First-principles data

crystal	symmetry	case	method	result	lab value
MgAg6Cl8	Fm-3m	-	DFT (PBEsol)	cell volume per atom 21.3 A^3/atom	-
SrSi2	I4/mmm	-	MACE-MPA-0 (machine-learned potential)	frequency of the lowest Γ-point optical mode (negative values denote imaginary frequencies) 173.5 cm^-1	-
BaAl2B2O7	R32	-	DFT (PBEsol)	E_f -2.91 eV/atom	-
SbNi2AlO6	R3	-1% biaxial strain in the (0001) plane	DFT (PBE)	highest spin moment of any atom 1.467 μB; strain energy 2.400 meV/atom; mean biaxial stress (tension positive) -3.520 GPa	-
ordered AlP0.25As0.75	Pmm2	-	r2SCAN meta-GGA	E_f -0.66 eV/atom	-
GeSi3O8	C2/m	+1% uniaxial strain along [001]	r2SCAN meta-GGA	calculated band-gap energy 4.95 eV	-
B2NP	P3m1	-	r2SCAN meta-GGA	direction-averaged hole mass m_h (harmonic mean) 0.313 m₀	-
Sb2Te3	R-3m	-	CHGNet 0.3.0+D3(BJ) (machine-learned potential)	cell volume per atom 31.6 A^3/atom	volume 31.97 Å³/atom (302 K, diffraction)
BaSrZrTiO6	Pmm2	-	DFT (PBEsol)	average electron effective mass 1.86 m₀	-
ordered Al0.5Ga0.5P	P3m1	-	MS2	direction-averaged hole mass m_h (harmonic mean) 0.349 m₀	-
In4Te2SeS	P3m1	+1.5% biaxial strain in the (0001) plane, other dimensions held	PET-MAD-S 1.6+D3(BJ) (machine-learned potential)	strain energy 3.542 meV/atom; mean biaxial stress (tension positive) 1.167 GPa	-
LiBiWO6	Imma	-	r2SCAN+rVV10	E_f -1.67 eV/atom	-
zincblende BeS	F-43m	-	revPBE	calculated smallest valence-to-conduction band gap at the same k-point 5.687 eV	-
SnCd2Se3	I4/mmm	-1.2% biaxial strain in the (100) plane	DFT (PBE)	density of states N(E) averaged over approximately E_F ± 0.2 eV 0.184 states/eV per atom; strain energy 2.275 meV/atom; mean biaxial stress (tension positive) -1.095 GPa	-
Zr2VRu3Si3	Amm2	-	DFT (PBE)	density of states N(E) averaged over approximately E_F ± 0.2 eV 0.642 states/eV per atom; spin polarization P close to the Fermi level 17.74 %; highest spin moment of any atom 0.872 μB	-
Li2Ga	Cmcm	+1.5% biaxial strain in the (010) plane, other dimensions held	r2SCAN meta-GGA	density of states N(E) averaged over approximately E_F ± 0.2 eV 0.216 states/eV per atom; strain energy 1.145 meV/atom; mean biaxial stress (tension positive) 1.265 GPa	-